Computed values

BiIn₅S₂Te₇ (No. 8), lattice fixed to that of BiSb₅S₂Te₇; rVV10 (remark: doubtful: the gap is so narrow that the bands may be crossed or inverted); computed lowest direct bandgap 0.301 eV
RhTa₅ (No. 65), ε_[100] = +3%, uniaxial; BEEF-vdW; ΔE vs. the undeformed cell 6.632 meV atom⁻¹; tension-positive uniaxial stress 4.374 GPa
HgSb₄Sn₂Zn (No. 39); MACE-MPA-0 (machine-learned potential); isotropic aggregate V_S 1.399 km/s; Debye temperature from elastic constants 144.7 K
BN (boron nitride) (No. 42); rVV10; cell volume per atom 9.2 A^3/atom [expt.: BN (F-43m): volume = 5.91 Å³/atom (diffraction)]
Sr2N2S (C2/c); BEEF-vdW; computed energy gap 0.00 eV
V2Sn3S6Se4 (P3m1); r²SCAN+D3(BJ); E_f -0.64 eV atom⁻¹
Ge₄InLa₄Sn (No. 83); PET-OMat-S (machine-learned potential); bulk modulus B_0 57 GPa
Ca₄SSb₂ (No. 122), +1% biaxial strain in (001), no Poisson relaxation; HSE12s; computed energy gap 1.75 eV